crystal & space group & functional & E_form [eV/atom] & measured \\
\hline
Al4GaZn & P21/m & r2SCAN meta-GGA & 0.05 & - \\
WSrBa2N4 & Pmn21 & r2SCAN meta-GGA & -1.06 & - \\
Sc4TaRh5 & P4/mmm & r2SCAN meta-GGA & -0.92 & - \\
SnSr2O2S2 & C2/m & r2SCAN meta-GGA & -2.14 & - \\
Sn3AuY5 & P63/mcm & r2SCAN meta-GGA & -0.89 & - \\
RhHf & Pnma & r2SCAN meta-GGA & -0.92 & RhHf (Pm-3m): formation enthalpy = -192 kJ/mol (give or take 0.023) \\
Al4InAg3Ba2 & P-4m2 & r2SCAN meta-GGA & -0.26 & - \\
Mg2In2Sn & C2/c & r2SCAN meta-GGA & -0.05 & - \\